Computed values

formula, symmetry, case, functional, volume per atom [Å3/atom], experimental value
TiWO5, Pmn2_1, -, PBEsol, 13, -
DyNiSi, Pnma, -, PBE, 17, -
RuCo3NiSi10, Cm, -, GFN1-xTB (tight binding), 14, -
Al2AsSb, P3m1, -, PET-MAD-S 1.6 (machine-learned potential), 26, -
Y3LiAg2Mg3, Amm2, -, PBEsol, 23, -
rock-salt RbBr, Fm-3m, -, PBE+D3(BJ), 41, volume = 40.65 Å³/atom (diffraction)
luzonite Ga0.75Al0.25As, -, -, GFN1-xTB (tight binding), 23, -
Cu8O3S, P-42m, +1% uniaxial strain along [110], PBEsol, 14, -